{"compound": "ZnWO4", "space_group": "P2/c", "method": "r²SCAN", "ε(0)": 18, "measured": "static permittivity 15 (microwave permittivity)"}